First-principles data

NiAs-type BaO (P63/mmc), +1% biaxial strain in the (0001) plane, other dimensions held
functional: GW (G0W0 from PBEsol)
calculated direct band gap: 3.732 eV
experimental value: unstrained BaO (NaCl type, Fm-3m): smallest direct gap 3.98 eV (single crystal, 2 K, direct gap at X point)

HfTiSe2Te2, sheet, +2% biaxial strain in its plane
functional: DFT (r2SCAN)
remark: doubtful
density of states N(E) averaged over approximately EF ± 0.2 eV: 0.184 states/eV per atom

Sr2FeO3Cl (P4/nmm, tetragonal), +1.5% strain applied along the [110] axis
functional: DFT-PBEsol
a: 3.904 Å
unit-cell edge length c: 14.20 Å
mass density: 4.827 g/cm^3
mean nearest-neighbor separation: 2.243 Å
shortest Fe–X distance (X in the first shell): 1.898 Å
distance from iron to the furthest atom in its first coordination sphere: 1.975 Å
experimental value: unstrained Sr2FeO3Cl (P4/nmm): a = 3.924, c = 14.298 Å (diffraction)

ZnZr2NiIn (Cmmm)
functional: PET-OMAD-S (machine-learned potential)
V/N: 17.7 Å3/atom

AgIn (Pm, monoclinic), +0.8% (001) biaxial strain
functional: SevenNet-l3i5 (machine-learned potential)
V/N: 21.6 Å3/atom

AlIn5PAs5 (Pm)
functional: DFT-PBEsol
formation energy from the elements: -0.23 eV per atom

In2SbBi (P4mm, tetragonal), 1.5 GPa
functional: DFT (LDA)
N(EF): 0.288 states/eV per atom

Hf3ZrO8 (P-42m, tetragonal)
functional: GW (G0W0 from PBEsol)
calculated direct band gap: 6.241 eV

stannous telluride (Cmcm, orthorhombic)
functional: LDA (VWN)
calculated bandgap: 0.00 eV
experimental value: SnTe (NaCl type, Fm-3m): band gap 0.18 eV (300 K)

GdPtBi (F-43m, cubic)
functional: CHGNet 0.3.0 (machine-learned potential)
V/N: 26.2 Å3/atom

In3Sc5N8 (P3m1, trigonal)
functional: PET-OMAD-S+D3(BJ) (machine-learned potential)
Hill shear modulus: 65.67 GPa
E_Hill: 173.4 GPa
elastic stiffness constant C11: 229.2 GPa
elastic stiffness constant C12: 160.9 GPa
elastic stiffness constant C13: 95.46 GPa
elastic stiffness constant C33: 284.8 GPa

Fe2Pt2Pd3 (I4/mmm, tetragonal)
functional: WC
density of states N(E) averaged over approximately EF ± 0.2 eV: 1.353 states/eV per atom
degree of spin polarisation around EF: -18.81 %
max. atomic spin moment ms: 2.887 μB

GaAl2PAs2 (P3m1, trigonal), -2.4% (0001) biaxial strain
functional: GFN1-xTB (tight binding)
V/N: 21.4 Å3/atom

SnBiSbTe4, isolated sheet, both in-plane lattice constants changed by +1%
functional: DFT-PBEsol
me*: 0.10 m_e

trigonal tellurium, +1.5% strain applied along the [1-100] axis
functional: DFT-PBEsol
elastic strain energy: 0.645 meV per atom
σ (uniaxial, tension positive): 0.438 GPa

ZnMnTe2 (Pmmm, orthorhombic), biaxially strained by +2.25% in the (010) plane, cell otherwise fixed
functional: revTPSS
density of states N(E) averaged over approximately EF ± 0.4 eV: 0.252 states/eV per atom
max. atomic spin moment ms: 4.118 μB